Computed values

CaHfIrZn (F-43m), (110) surface, 7.0 Å film by PBEsol → surface energy 1.05 J/m2
MgAl4 (R-3m) by PET-MAD-S 1.6 (machine-learned potential) → average volume per atom 17.0 Å³ per atom
Rb2Tl2BrCl5 (I4mm) by MACE-MPA-0 (machine-learned potential) → average volume per atom 37.7 Å³ per atom
Hf6CN5 (C2/m), (100) surface, 13.5 Å slab by PBEsol → DOS within ~0.2 eV of EF 0.253 states/eV per atom
YAl3N4 (P3m1), C_N defect (site 2 of 4), 1/16 substitution by r2SCAN (remark: doubtful: it includes the strain energy of another functional's geometry) → substitution energy E_sub 4.56 eV
ordered In0.5Ga0.5Sb (P3m1), (11-20) surface, 6.7 Å slab by LDA → electron affinity χ 4.50 eV
titanium dioxide(B) (C2/m) by PBE+U → average volume per atom 12.6 Å³ per atom [experimental value: TiO2 (P42/mnm): volume 10.39 Å³/atom (diffraction)]
cesium hexafluorobismuthate (R-3), (11-20) surface, 12.0 Å slab by PBEsol → calculated bandgap energy 3.25 eV
ZrSnS4 (P2/m), 2D form, 1L nanosheet by r2SCAN+D3(BJ) → formation enthalpy -1.10 eV/atom
3C-silicon carbide (F-43m) by HSE06@PBE → calculated direct band gap 5.740 eV [experimental value: smallest direct gap 6.0 eV (cubic, 300 K)]
zinc-blende BP (F-43m), (110) surface, 9.6 Å film by PBE+D3(BJ) (remark: doubtful: it includes the strain energy of another functional's geometry) → surface energy 2.42 J/m2
rock-salt chromium monocarbide by PBE → DOS within ~0.4 eV of EF 0.825 states/eV per atom, spin polarization near EF 45.48 %, largest on-site spin moment 1.329 Bohr magnetons
SnSi2CGe2 (Imm2) by PET-OMAD-S (machine-learned potential) (remark: without LO-TO splitting) → highest Γ-point phonon frequency 766 1/cm
Pt3Hg (Pm-3m), (111) surface, 11.6 Å slab by PET-MAD-S 1.6 (machine-learned potential) → surface energy 1.15 J/m2
rock-salt zinc oxide, (001) surface, 10.7 Å slab by PBE+D3(BJ) (remark: doubtful: it includes the strain energy of another functional's geometry) → surface energy 0.94 J/m2
MnTiP2 (P-3m1), Se substituting for P, 25% Se by PBE → DOS within ~0.4 eV of EF 0.702 states/eV per atom, spin polarization near EF -20.01 %, net spin magnetization integrated over the cell 5.676 Bohr magnetons, largest on-site spin moment 2.767 Bohr magnetons
TiNb2Al9 (C2/m) by PBEsol → DOS within ~0.4 eV of EF 0.280 states/eV per atom
Na2CuO2 (Immm), (010) surface, 9.1 Å slab by r2SCAN → magnetic moment 0.20 μB/atom
zinc-blende indium bismuthide, (110) surface, 14.5 Å slab by PBE → surface energy 0.25 J/m2
Ge4Si3C (R3m), Sn substituting for Si (site 1 of 3), 1 in 12 by PBEsol → a 3.784 Å, unit-cell edge length c 37.44 Å, average distance from the dopant site to its 4 nearest neighbors 2.521 Å, ΔV_atom/V_atom 1.912 %
WGeSi (I4mm), (110) surface, 6.9 Å slab by PET-OMat-S (machine-learned potential) → surface energy 1.74 J/m2
In2Ga4AsSb5 (Pm), Pb substituting for In (next to 4 Sb), 1 in 4 by PBEsol → DOS within ~0.4 eV of EF 0.142 states/eV per atom
MgCaO2 (R-3m), neutral V_Mg defect, supercell size: 28 atoms by PBEsol → net spin magnetization integrated over the cell 1.972 Bohr magnetons, largest on-site spin moment 0.224 Bohr magnetons
InGaAlP3 (Cm) by PBEsol (remark: without LO-TO splitting) → highest Γ-point phonon frequency 424 1/cm